Calculated properties

Compound & Symmetry & System & experiment & Functional & Result \\
\hline
InGa3PNBi2 & Pmm2, no. 25 & - & - & r2SCAN & density of states within about 0.2 eV of the Fermi energy 0.202 states/eV per atom \\
LuYAsSb & R3m, no. 160 & in the LaYAsSb lattice & - & HISS & density of states within about 0.2 eV of the Fermi energy 0.044 states/eV per atom \\
HgPb3S3Se & Pmmm, no. 47 & - & - & PBEsol & density of states within about 0.2 eV of the Fermi energy 0.079 states/eV per atom \\
Rh (rhodium) & R-3m, no. 166 & under 6 GPa pressure & - & r2SCAN & density of states within about 0.2 eV of the Fermi energy 1.440 states/eV per atom; Fermi velocity averaged over the Fermi surface 4.214 10⁵ m/s \\
HfNi6Sb & P4/mmm, no. 123 & - & - & r2SCAN & density of states within about 0.2 eV of the Fermi energy 0.460 states/eV per atom \\
Ti4CrMoNi2 & P4/mmm, no. 123 & - & - & r2SCAN & density of states within about 0.2 eV of the Fermi energy 0.878 states/eV per atom; Voigt–Reuss–Hill shear modulus 56.81 GPa; polycrystalline Young's modulus (Hill) 153.6 GPa; single-crystal elastic constant C11 255.2 GPa; single-crystal elastic constant C12 158.8 GPa; single-crystal elastic constant C13 109.2 GPa \\
Co3CuAg4 & P3m1, no. 156 & - & - & rVV10 & density of states within about 0.2 eV of the Fermi energy 0.670 states/eV per atom; spin polarisation near the Fermi level -52.07 %; maximum site-projected spin moment 1.772 μ_B \\
FeRuPtAu5 & Pmm2, no. 25 & - & - & r2SCAN & density of states within about 0.2 eV of the Fermi energy 0.531 states/eV per atom; spin polarisation near the Fermi level -34.05 %; Voigt–Reuss–Hill shear modulus 33.81 GPa; polycrystalline Young's modulus (Hill) 95.19 GPa; maximum site-projected spin moment 3.398 μ_B; Poisson's ratio (Voigt–Reuss–Hill average) 0.408 \\
Ba2FeMoO6 & P4/mmm & - & Ba2FeMoO6 (Fm-3m): ordered moment = 4.1 μB (for Fe, give or take 0.1, at 10 K, by neutron diffraction, on a powder) & TASK & density of states within about 0.2 eV of the Fermi energy 0.298 states/eV per atom; spin polarisation near the Fermi level 6.28 %; maximum site-projected spin moment 4.136 μ_B \\
BaMgCu2P2 & P-3m1, no. 164 & - & - & LDA & density of states within about 0.2 eV of the Fermi energy 0.107 states/eV per atom \\
TiRhAuSn & F-43m, no. 216 & - & - & LDA & density of states within about 0.2 eV of the Fermi energy 0.732 states/eV per atom; Fermi velocity averaged over the Fermi surface 3.007 10⁵ m/s \\
Ti3Ni & I4/mmm & - & - & r2SCAN & density of states within about 0.2 eV of the Fermi energy 1.323 states/eV per atom \\